Calculated properties

compound; space group; case; theory; computed minimum direct energy gap [eV]; expt.
KYS2; R-3m, #166; under biaxial strain of -1.5% in the (0001) plane; HSE06@PBE; 3.987; -
Cu2O; Pn-3m, #224; under biaxial strain of +1.5% in the (001) plane; HSE06; 2.005; unstrained Cu2O (Pn-3m): band gap = 2.2 eV (0 K)
hexagonal Li3Sb; P63/mmc; -; PBE+D3(BJ); 1.944; Li3Sb (Fm-3m): smallest direct gap = 3.1 eV (film, optical)
B3As2Bi; P3m1, #156; in the B3As2Sb lattice; revPBE; 0.955; -